[HSE06] In5GaAs3PSb2 (P1), -2.4% biaxial strain in the (010) plane: calculated direct band gap = 0.381 eV
[HSE06] PbZn₄S₂Se₃ (R3m, No. 160): calculated direct band gap = 1.927 eV
[HSE06] SrMg₂S₃ (P3̄m1, No. 164), lattice parameters set to CaMg₂S₃ values: calculated direct band gap = 4.053 eV
[HSE06] SbNbO₄ (Cmc2₁, No. 36), (001) plane strained biaxially by +1.6%, remaining dimensions unchanged: calculated direct band gap = 3.627 eV, strain-induced change in total energy = 5.911 meV/atom, half-trace of the in-plane stress tensor (compression negative) = 4.082 GPa; vs measured: unstrained SbNbO4 (Pna21): band gap = 3.1 eV (powder, diffuse reflectance)
[DD-RSH-CAM] AgTlGeBr₆ (P312, No. 149): calculated direct band gap = 2.309 eV
[HISS] Mg2AgGaSe4 (I-42m): calculated direct band gap = 2.936 eV
[r²SCAN] lanthanum oxyselenide (La₂O₂Se) (P3̄m1, No. 164), 1 GPa: calculated direct band gap = 2.945 eV
[HSE06+D3(BJ)] 2H-SnS2 (P-3m1), +1.6% uniaxial strain along [11-20]: calculated direct band gap = 2.813 eV, strain-induced change in total energy = 2.185 meV/atom, stress along the uniaxial loading direction (positive for tension) = 1.998 GPa; vs measured: unstrained SnS2 (P-3m1): smallest direct gap = 2.88 eV (optical measurement)